Simulation summary

According to PBE+U, Co11CuO16 (No. 10) has a lattice constant a of 5.785 Å, a lattice constant b of 5.761 Å, a lattice constant c of 8.161 Å and a β of the conventional cell of 90.40 °.
According to r²SCAN, high-temperature clinoenstatite (MgSiO3) (C2/c) (+3% biaxial strain in the (001) plane) (remark: doubtful) has an energy relative to the unstrained cell of 11.29 meV/atom.
According to PBE+U, ilmenite-type MgMnO3 has a calculated gap between filled and empty bands at the mesh's k-points, which can be wider than the band gap (0 if under 0.1 eV) of 2.05 eV.
According to PBE, ilmenite-type magnesium metastannate (No. 148) has a shear modulus (Hill average) of 73.26 GPa, a Young's modulus (Hill average) of 187.2 GPa, an elastic constant C11 of 271.0 GPa, an elastic constant C12 of 113.5 GPa and an elastic constant C13 of 72.95 GPa.
According to CHGNet 0.3.0 (machine-learned potential), ordered Hf0.25Zr0.25Ti0.5GeSi (No. 21) (+1.5% uniaxial deformation along [010], cell otherwise fixed) has an energy relative to the unstrained cell of 1.969 meV/atom and a uniaxial stress, positive in tension of 2.523 GPa.
At the PBE+D3(BJ) level, titanium disulphide (No. 164) shows a density of 3.446 g/cm³, a mean distance to the nearest neighbour of 2.409 Å, a lattice constant a of 3.359 Å, a lattice constant c of 5.522 Å and a mean distance from the Ti site to its 6 nearest neighbours of 2.409 Å. Experimentally, it has a density of 3.28 g/cm³ and a = 3.407, c = 5.695 Å (CdI2 type, single crystal, X-ray diffraction).
According to r²SCAN, diiron trioxide (No. 167) (biaxially strained by -3% in the (0001) plane, cell otherwise fixed) has a density of states within about 0.2 eV of the Fermi level of 0.319 states/eV per atom, a spin polarisation near the Fermi level of -100 % and a largest spin moment on one atom of 0.943 μB. Measurements on unstrained Fe2O3 (α, corundum, R-3c) find an ordered moment of 5 μB (for Fe, approximate, neutron diffraction).
According to PBE, Pu2C3-type dilanthanum tricarbide (ε_[111] = -0.5%, uniaxial) has a shortest distance from C to its first shell of neighbours of 1.331 Å and a longest distance from C to its first shell of neighbours of 1.331 Å.
At the PBEsol level, a two-dimensional (2D) nanosheet of niobium(IV) selenide shows a work function of 4.91 eV.
According to PBE, ScCu2GaO4 (P-3m1) has a bulk modulus of 138 GPa.
At the LDA level, Ge3SO6 (Cmcm) (at 2 GPa) shows an electron effective mass of 0.59 electron masses.
According to vdW-DF-cx, PbGeO2 (No. 129) has an electron effective mass of 0.29 electron masses.
At the SevenNet-l3i5 (machine-learned potential) level, Ru3Pd2Ge2Si3 (Cmmm) (remark: doubtful: it relaxed to a cell whose proportions differ from the given one's by over 8%) shows a formation energy of -0.35 eV per atom.
At the PBEsol level, Zn2AsI (No. 166) shows a density of states within about 0.2 eV of the Fermi level of 0.252 states/eV per atom and a mean Fermi velocity of 6.714 10⁵ m/s.
At the SevenNet-l3i5 (machine-learned potential) level, ordered CdS0.5Te0.25Se0.25 (No. 99) (remark: doubtful: it includes the strain energy of another functional's geometry) shows a formation energy of -0.43 eV per atom.
At the PBE level, tetragonal calcium titanium trioxide shows a mean electronic relative permittivity of 6.338, a long-wavelength refractive index (mean over directions) of 2.518 and a birefringence (extraordinary less ordinary index) of 0.014. Experimentally, CaTiO3 (Pnma) has an electronic permittivity of 5.7 (single crystal, infrared reflectivity fit). Experimentally, CaTiO3 (perovskite, Pnma) has a refractive index of 2.34 (mean index). Experimentally, CaTiO3 (perovskite, orthorhombic, Pnma) has a size of the birefringence of 0.002 (single crystal, at 589 nm).
At the rVV10 level, ordered ZrSe0.5Te1.5 (No. 156) shows a density of 5.880 g/cm³, a mean distance to the nearest neighbour of 2.882 Å, a lattice constant a of 3.912 Å, a lattice constant c of 27.45 Å and a mean distance from the Zr site to its 6 nearest neighbours of 2.902 Å.
According to LDA, gallium monoarsenide (biaxially strained by +1.5% in the (110) plane, cell otherwise fixed) (remark: without LO-TO splitting) has a highest zone-center phonon of 265 cm⁻¹. Measurements on unstrained GaAs (F-43m) find a highest zone-centre phonon of 269.1 cm⁻¹ (polycrystal, 295 K, micro-Raman).
According to PBE, rutile tin(IV) oxide (No. 136) has an elastic constant C44 of 84.43 GPa, a Poisson's ratio (Hill average) of 0.289, a longitudinal speed of sound in a polycrystal of 6.546 km/s, a transverse speed of sound in a polycrystal of 3.565 km/s and an elastic Debye temperature of 508.6 K. Experiment gives SnO2 (P42/mnm) a C44 of 103.1 GPa (single crystal, 300 K), a Poisson's ratio of 0.29 (298 K), a longitudinal speed of sound of 7.02 km/s (rutile), a transverse speed of sound of 3.75 km/s (polycrystal, ultrasonic) and a Debye temperature of 554.8 K (rutile, 298 K, from elastic constants, Hill average of measured single-crystal constants).
At the PBE level, Zr3Al3C5 (No. 194) (remark: doubtful: it includes the strain energy of another functional's geometry) shows a formation energy of -0.62 eV per atom.
At the PBEsol level, platinum monosilicide (No. 225) shows a density of states within about 0.2 eV of the Fermi level of 0.413 states/eV per atom, a mean Fermi velocity of 9.529 10⁵ m/s, a shear modulus (Hill average) of 28.05 GPa, a Young's modulus (Hill average) of 80.09 GPa and an energy relative to the Pnma structure of 372.7 meV/atom.
According to mBJ, NaAgCl2 (No. 123) has an electron effective mass of 0.44 electron masses.
At the optB88-vdW level, CsAlSeTe (No. 69) (ε_[010] = +3%, uniaxial) shows a volume of 35.0 Å³ per atom.
At the PBEsol level, SrPt2As2 (P4/nmm) shows a density of states within about 0.2 eV of the Fermi level of 0.618 states/eV per atom.